{"compound": "HfZrW2C4", "space_group": "P2/m", "method": "PET-OMAD-S (machine-learned potential)", "lowest zone-center optical phonon frequency (negative if imaginary) [cm^-1]": -95.11}
{"compound": "Ti4Ru2CoCu", "space_group": "Amm2", "method": "PET-OMat-S (machine-learned potential)", "lowest zone-center optical phonon frequency (negative if imaginary) [cm^-1]": 110.6}
{"compound": "monoclinic Co2Ag3Al2", "space_group": "C2/m, #12", "method": "EAM (force field)", "remark": "doubtful: it relaxed to a cell whose proportions differ from the given one's by over 8%", "lowest zone-center optical phonon frequency (negative if imaginary) [cm^-1]": 84.72}
{"compound": "orthorhombic Rh3Co2", "space_group": "Cmmm, #65", "method": "PBEsol", "lowest zone-center optical phonon frequency (negative if imaginary) [cm^-1]": 124.9}
{"compound": "monoclinic ZnFe2Se4", "space_group": "C2/m, #12", "method": "PET-OMat-S (machine-learned potential)", "remark": "doubtful: it relaxed to a cell whose proportions differ from the given one's by over 8%", "lowest zone-center optical phonon frequency (negative if imaginary) [cm^-1]": -32.95}
{"compound": "Sc5AsS4", "space_group": "Immm", "method": "PBEsol", "lowest zone-center optical phonon frequency (negative if imaginary) [cm^-1]": 95.71}
{"compound": "trigonal InYAl2N4", "space_group": "P3m1, #156", "system": "-1.5% biaxial strain in the (0001) plane", "method": "PBEsol", "lowest zone-center optical phonon frequency (negative if imaginary) [cm^-1]": 43.00}
{"compound": "La3Al15Zr5O37", "space_group": "Cc", "method": "PBEsol", "remark": "doubtful: the cell isn't fully relaxed", "lowest zone-center optical phonon frequency (negative if imaginary) [cm^-1]": 58.72}
{"compound": "monoclinic Ga2Sc2Se3Te3", "space_group": "P2/m, #10", "method": "rVV10", "lowest zone-center optical phonon frequency (negative if imaginary) [cm^-1]": -89.78}
{"compound": "V2Pd3", "space_group": "I4/mmm", "method": "PET-MAD-S 1.6 (machine-learned potential)", "lowest zone-center optical phonon frequency (negative if imaginary) [cm^-1]": 89.68}
{"compound": "Pb2ZrTiO6", "space_group": "Pmm2", "system": "+1.5% biaxial strain in the (001) plane, other dimensions held", "method": "PBEsol", "lowest zone-center optical phonon frequency (negative if imaginary) [cm^-1]": -69.48, "ε_∞ (isotropic average)": 6.440, "direction-averaged n(0)": 2.538, "experiment": "PbZr0.5Ti0.5O3 (alloy, P4mm): refractive index 2.54 (film, ellipsometry at 633 nm); PbZr0.5Ti0.5O3 (perovskite, P4mm): electronic permittivity 5.64 (film, spectroscopic ellipsometry)"}
{"compound": "RuCu2Al4", "space_group": "Cmmm", "method": "MACE-MPA-0 (machine-learned potential)", "lowest zone-center optical phonon frequency (negative if imaginary) [cm^-1]": 85.70}
{"compound": "Al6As5Sb", "space_group": "P3m1", "method": "MACE-MPA-0+D3(BJ) (machine-learned potential)", "lowest zone-center optical phonon frequency (negative if imaginary) [cm^-1]": 40.22}
{"compound": "tetragonal Zr5FeZn4", "space_group": "P4/mmm, #123", "method": "SevenNet-l3i5 (machine-learned potential)", "remark": "doubtful: it relaxed to a cell whose proportions differ from the given one's by over 8%", "lowest zone-center optical phonon frequency (negative if imaginary) [cm^-1]": 22.64}
{"compound": "tetragonal ScPt2Hg", "space_group": "P4/mmm, #123", "method": "PBEsol", "lowest zone-center optical phonon frequency (negative if imaginary) [cm^-1]": 85.81}
{"compound": "orthorhombic K2LiAs", "space_group": "Cmcm, #63", "method": "r2SCAN", "lowest zone-center optical phonon frequency (negative if imaginary) [cm^-1]": 72.75}